Ba2Ru7O18 [P-1] was studied in hybrid DFT (HSE06), where its theoretical band gap Eg equals 1.1 eV. chalcopyrite copper thiogallate was studied in hybrid DFT (HSE06), where its theoretical band gap Eg equals 2.2 eV. In the lab, CuGaS2 (I-42d) shows a band gap of 2.4 eV (chalcopyrite). Within DD-r²SCANH with spin-orbit coupling, ilmenite-type cadmium metagermanate is found to have a theoretical band gap Eg of 4.4 eV. SbO2(OH) [P21/c] was studied in DFT (r2SCAN), where its theoretical band gap Eg equals 2.8 eV. Within hybrid DFT (HSE06), caesium hexafluoroplatinate(IV) (Cs₂PtF₆) [P3̄m1, #164] is found to have a theoretical band gap Eg of 5.0 eV. Pd₈GeTe₂ [R3c, #161] was studied in DFT (r2SCAN), where its theoretical band gap Eg equals 0.0 eV. Within hybrid DFT (HSE06), Sc₂SiS [I4₁/amd, #141] is found to have a theoretical band gap Eg of 0.0 eV. Within hybrid DFT (HSE06), zinc-blende MgSe [F-43m] is found to have a theoretical band gap Eg of 3.6 eV. As measured, it has a band gap of 4.05 eV (zinc blende, 300 K). Rb₅AsS₄Br₂ [Amm2, #38] was studied in hybrid DFT (HSE06), where its theoretical band gap Eg equals 3.4 eV. Within evGW0, MgBeTe₂ [I4̄2d, #122] is found to have a theoretical band gap Eg of 3.7 eV. Within r²SCAN+U, BaCu(AsO₄)F [P2₁2₁2₁, #19] is found to have a theoretical band gap Eg of 2.2 eV. Within optB86b-vdW, SrMg₂Pd [Cmcm, #63] is found to have a theoretical band gap Eg of 0.0 eV. SiSeS [P2₁/c, #14] was studied in hybrid DFT (HSE06), where its theoretical band gap Eg equals 3.6 eV. Within r²SCAN+rVV10, wurtzite CdSe [P63mc] is found to have a theoretical band gap Eg of 1.1 eV. Measurements on it find a band gap of 1.75 eV (wurtzite, 300 K). Within hybrid DFT (HSE06), Sr2GeO4 [P21/c] is found to have a theoretical band gap Eg of 5.6 eV. CuAu-ordered InGaSb2 [P-4m2] was studied in HSEsol, where its theoretical band gap Eg equals 0.4 eV. When Ga0.5In0.5Sb (alloy, F-43m) is measured, the band gap is 0.34 eV.